In$_{3}$ZnLa$_{6}$Li$_{3}$Se$_{16}$ in R3c, temperature: 300 by r2SCAN => lattice thermal conductivity in its best direction at 300 K by the Boltzmann equation in r2SCAN 1.04 W/(m K), mean lattice thermal conductivity with one isotope of each element at 300 K by the Boltzmann equation in r2SCAN 0.98 W/(m K), share of the heat-carrying phonons' scattering that is by four-phonon collisions at 300 K by the Boltzmann equation in r2SCAN 6.4 %, free path beyond which half of the heat is carried at 300 K by the Boltzmann equation in r2SCAN 43.6 nm, lattice thermal conductivity along a at 300 K by the Boltzmann equation in r2SCAN 0.95 W/(m K), lattice thermal conductivity along b at 300 K by the Boltzmann equation in r2SCAN 0.95 W/(m K)
TlCs$_{2}$Sb$_{3}$As$_{4}$(111) surface in P2$_{1}$2$_{1}$2$_{1}$ by r2SCAN+rVV10 => surface energy 0.26 J/m2
pyrite IrO$_{2}$(100) surface by r2SCAN => work function 5.51 eV
K2W2O7 in P21/c by G0W0 with the Bethe-Salpeter equation (from r2SCAN) (remark: estimated for the indirect exciton, with the direct one at 4.11 eV) => calculated optical gap by G0W0 and the Bethe-Salpeter equation 3.42 eV
Ga$_{2}$ZnTe$_{4}$ in I$\bar{4}$2m by HSE06 => energy of formation -0.49 eV/atom
chalcopyrite AlCuS$_{2}$, temperature: 300 by Boltzmann equation in r2SCAN => mean lattice thermal conductivity in r2SCAN at 300 K 7 W/(m K), lattice thermal conductivity in its worst direction at 300 K by the Boltzmann equation in r2SCAN 6.90 W/(m K), ratio of the best direction's lattice thermal conductivity to the worst's at 300 K by the Boltzmann equation in r2SCAN 1.03, mean width of the phonons, as a share of their frequency, at 300 K by the Boltzmann equation in r2SCAN 2.39 %, share of the lattice thermal conductivity that is tunnelling between modes at 300 K by the Boltzmann equation in r2SCAN 1.81 %
VCo$_{2}$Sb in Fm$\bar{3}$m by r2SCAN => largest atomic moment 1.51 μB, magnetisation 0.87 T, size of the spin polarisation at Fermi level 100 %, lead of parallel spins over the best other order 95 meV per magnetic atom
NOP$_{2}$F$_{11}$ in P1 by the Bethe-Salpeter equation for an X-ray absorption spectrum (on r2SCAN's bands) => cross-section at the first peak of the O K edge by the Bethe-Salpeter equation 8.90 Mb
BiSnTe in P-3m1 by r2SCAN, intrinsic part, bands filled at 300 K => spin Hall conductivity in r2SCAN 507 ħ/e S/cm, spin Hall conductivity in r2SCAN with the spin along its own flow 111 ħ/e S/cm
ScTe in Fm-3m by r2SCAN+rVV10 => volume 25.1 Å³/atom; vs lab value: ScTe (P63/mmc): volume 24.71 Å³/atom (293 K, diffraction)
InAg$_{3}$O$_{6}$ in C2/m by r2SCAN => density 6.81 g/cm³, energy above competing phases 94 meV/atom, cohesive energy 3.28 eV/atom
Al$_{17}$P$_{6}$ in P$\bar{4}$m2 by r2SCAN => density 2.46 g/cm³, energy above competing phases 79 meV/atom, cohesive energy 3.85 eV/atom, states at Fermi level 0.23 per eV per atom
CdHg$_{3}$Sr$_{2}$O$_{6}$ in C2/m by SCAN => calculated band gap 2.27 eV
ScSbS$_{3}$ in Pnma by r2SCAN+rVV10 => shear modulus 18 GPa, Young's modulus 36 GPa
Sc2SiBSe in P63/mmc, (10-13) surface by r2SCAN => work function 4.08 eV
CdCsP$_{7}$ in R3 by r2SCANh => calculated least direct gap 2.29 eV, calculated band gap with spin-orbit coupling 2.27 eV, density 2.74 g/cm³, energy above competing phases 62 meV/atom
Ta3Cu in Pm-3n, (211) surface by r2SCAN => work function 3.96 eV
ZnGeN2 in P-4m2, temperature: 300, grain: 20 by Boltzmann equation in the hybrid HSE06 => mean lattice thermal conductivity at 300 K by the Boltzmann equation in HSE06 76.51 W/(m K), lattice thermal conductivity in its worst direction at 300 K by the Boltzmann equation in HSE06 65.57 W/(m K), ratio of the best direction's lattice thermal conductivity to the worst's at 300 K by the Boltzmann equation in HSE06 1.25, mean width of the phonons, as a share of their frequency, at 300 K by the Boltzmann equation in HSE06 0.42 %, share of the lattice thermal conductivity that is tunnelling between modes at 300 K by the Boltzmann equation in HSE06 0.09 %, mean lattice thermal conductivity in HSE06 at 300 K in grains of 20 nm 12.9 W/(m K)
AlGaCa$_{2}$Li$_{2}$N$_{4}$ in P2$_{1}$ by HSE06 => calculated band gap 3.88 eV
FeMnGdO$_{5}$ in Pbam by r2SCAN => volume 11.2 Å³/atom
AlIn$_{8}$ in I4/mmm by r2SCAN => density 6.90 g/cm³, cohesive energy 2.47 eV/atom, states at Fermi level 0.49 per eV per atom
TaHf$_{3}$C$_{4}$ in R$\bar{3}$m by G₀W₀@r2SCAN => lifetime of electrons at 2 eV by G0W0 11.6 fs, inelastic mean free path of electrons at 2 eV by G0W0 8.0 nm, inelastic mean free path of electrons at 5 eV by G0W0 2.1 nm, lifetime of holes at 2 eV by G0W0 17.1 fs, inelastic mean free path of holes at 2 eV by G0W0 9.8 nm
Na4ZnO3 in Cc by r2SCAN (remark: without LO-TO splitting) => top optical phonon 555 cm-1
Bi$_{7}$Te in R$\bar{3}$m by r2SCAN+rVV10 => volume 35.1 Å³/atom
BaGe in Cmcm, spin-orbit: if heavy by r2SCAN with the coupling to phonons => Sommerfeld coefficient γ in r2SCAN, with any correction for spin-orbit coupling 1.38 mJ/(mol K²)
Ti$_{2}$Zr$_{6}$Pb$_{16}$Ba$_{9}$O$_{25}$Se$_{2}$S$_{14}$ in Fmm2, gap: HSE06, wavelength: 365, period: 100, width: 30, height: 150 by r2SCAN with the gap of HSE06, with independent particles => film's refractive index n at 365 nm 3.58, film's extinction coefficient k at 365 nm 2.38
Ir$_{2}$TaB$_{2}$ in Cc by r2SCAN => bulk modulus 319 GPa
AgNaSb$_{2}$ in Pna2$_{1}$, temperature: 900, carriers: electrons, doping: 19 by r2SCAN => longitudinal modulus, as AMSET was given it 67 GPa
ZrRuTe in F-43m by r2SCAN+rVV10 => calculated least direct gap 1.52 eV
HgCuRbSiTe$_{4}$ in P3$_{1}$, temperature: 300 by Boltzmann equation in PET-MAD, on a structure that the potential relaxed and DFT didn't => share of the lattice thermal conductivity that is tunnelling between modes at 300 K by the Boltzmann equation in a learned potential 37.04 %, share of the heat-carrying phonons' scattering that is by four-phonon collisions at 300 K by the Boltzmann equation in a learned potential 14.6 %, free path beyond which half of the heat is carried at 300 K by the Boltzmann equation in a learned potential 25.7 nm, lattice thermal conductivity along a at 300 K by the Boltzmann equation in a learned potential 0.38 W/(m K), lattice thermal conductivity along b at 300 K by the Boltzmann equation in a learned potential 0.38 W/(m K), lattice thermal conductivity along c at 300 K by the Boltzmann equation in a learned potential 0.39 W/(m K)
wolframite-type MgWO4 in P2/c by r2SCAN+U => shear modulus 70 GPa, Young's modulus 182 GPa
TcMoB$_{4}$(101) surface in Pmmn by r2SCAN => surface energy 2.99 J/m2